At the vdW-DF3-opt2 level, delafossite InAgO2 shows a volume per atom of 14.9 Å³/atom. Experiment gives InAgO2 (R-3m) a volume of 14.63 Å³/atom (diffraction).
At the OFR2 level, demicheleite-(Br) (BiSBr) shows a formation enthalpy of -0.60 eV atom⁻¹. Experimentally, it has a formation enthalpy of -168 kJ/mol (give or take 0.02, at 298 K, from decomposition pressures).
According to r2SCAN0, cubic ScNi2 intermetallic [Fd-3m] has a site-resolved spin magnetic moment of Sc of 0.52 Bohr magnetons and a site-resolved spin magnetic moment of Ni of 0.64 Bohr magnetons.
At the LAK level, skutterudite IrAs3 shows a volume per atom of 19.9 Å³/atom. Experimentally, it has a volume of 18.97 Å³/atom (diffraction).
According to PBE0, orthorhombic GeS [Pnma] has a formation enthalpy of -0.24 eV atom⁻¹. Measurements on it find a formation enthalpy of -0.358 eV/atom (298 K).
According to HSEsol, pyrochlore Ti2Y2O7 has a formation enthalpy of -3.61 eV atom⁻¹. Experiment gives it a formation enthalpy of -3870 kJ/mol (powder, 298.15 K, oxide melt solution calorimetry).
According to BLYP, elpasolite BiNaCs2Cl6 has an a-axis lattice constant of 11.264 Å. When it is measured, a = 10.843 Å (298 K, diffraction).
At the rev-vdW-DF2 level, α-Bi2Te3 shows a formation enthalpy of -0.21 eV atom⁻¹. Experiment gives it a formation enthalpy of -78.7 kJ/mol (hexagonal, 298 K).
According to PBEsol-1/2, orthorhombic VNa3B6O13 [P2_12_12_1] (at the r²SCAN equilibrium geometry) has a calculated smallest direct band-gap energy Eg,dir of 4.38 eV.
At the HSE06 with spin-orbit coupling level, monoclinic Pb4B2O10S [P2_1/c] (at the r²SCAN equilibrium geometry) shows a calculated E_gap of 3.95 eV. Experiment gives it a band gap of 4.03 eV (monoclinic).
At the optB86b-vdW level, cubic manganese vanadium oxide (MnV2O4) [Fd-3m] shows a volume per atom of 10.6 Å³/atom. Measurements on it find a volume of 11.04 Å³/atom (diffraction).
According to revPBE, lacunar spinel V4GaS8 [F-43m] has an elastic constant C33 of 114 GPa, an elastic constant C44 of 49.7 GPa and an elastic constant C66 of 49.7 GPa.
At the PBE+U level, inverse spinel NiFe2O4 [Imma] shows a bulk elastic modulus of 173 GPa. Experiment gives NiFe2O4 (Fd-3m) a bulk modulus of 187.7 GPa (polycrystal, 298 K, adiabatic).
At the vdW-DF-cx level, orthorhombic LiCsSO4 [Pnma] shows an a-axis lattice constant of 8.612 Å, a b-axis lattice constant of 5.476 Å and a lattice parameter c of 9.623 Å. In the lab, it shows a = 8.809, b = 5.449, c = 9.444 Å (diffraction, on the paper's own axes).
According to vdW-DF2, monoclinic GdCd4O10B3 [Cm] has a volume per atom of 13.0 Å³/atom. In experiments on it, the volume is 12.04 Å³/atom (293 K, diffraction).
According to MS2, orthorhombic rubidium copper chloride (Rb2CuCl4) [Cmce] has a volume per atom of 28.6 Å³/atom. In experiments on it, the volume is 28.70 Å³/atom (diffraction).
At the MS2 level, antifluorite Na2Te shows a formation enthalpy of -0.99 eV atom⁻¹. Experimentally, it has a formation enthalpy of -351.3 kJ/mol (298 K).
According to r2SCAN+D3, Ba3Ho2P4S16 [Pbcn] has a volume per atom of 24.5 Å³/atom. Experimentally, it has a volume of 24.58 Å³/atom (293 K, diffraction).
According to HSE06+D3, tetragonal mercury chloride (HgCl) [I4/mmm] has a formation enthalpy of -0.69 eV atom⁻¹. Measurements on it find a formation enthalpy of -265.22 kJ/mol for Hg2Cl2, or -0.68721 eV/atom (298 K).
According to AM05, Hf3Ge2 [P4/mbm] has an a-axis lattice constant of 7.078 Å and a lattice parameter c of 3.645 Å. As measured, it has a = 7.06, c = 3.72 Å (U3Si2 type).
According to MS2, hexagonal neodymium nickel boride (Nd3Ni13B2) [P6/mmm] has a volume per atom of 12.8 Å³/atom. In experiments on Nd3Ni13B2 (P6/mmm), the volume is 13.14 Å³/atom (diffraction).
According to revTPSS, alpha-WSi2 has an elastic constant C33 of 581 GPa, an elastic constant C44 of 219 GPa and an elastic constant C66 of 223 GPa. When WSi2 (I4/mmm) is measured, the C33 is 552.3 GPa, the C44 is 211.6 GPa and the C66 is 217.5 GPa.
At the B3LYP level, orthorhombic PbCl2 shows a calculated smallest direct band-gap energy Eg,dir of 5.17 eV. In experiments on it, the band gap is 4.86 eV (probably a direct gap, at an unstated temperature, from optical spectra, on microcrystals embedded in NaCl).
According to SCAN, cubic ZrO2 [Fm-3m] (remark: without LO-TO splitting) has a maximum zone-center phonon frequency (no LO-TO splitting) of 572 cm^-1. Measurements on ZrO2 (monoclinic, P21/c) find a highest zone-centre phonon of 757 cm⁻¹ (highest Raman-active mode, Raman spectroscopy).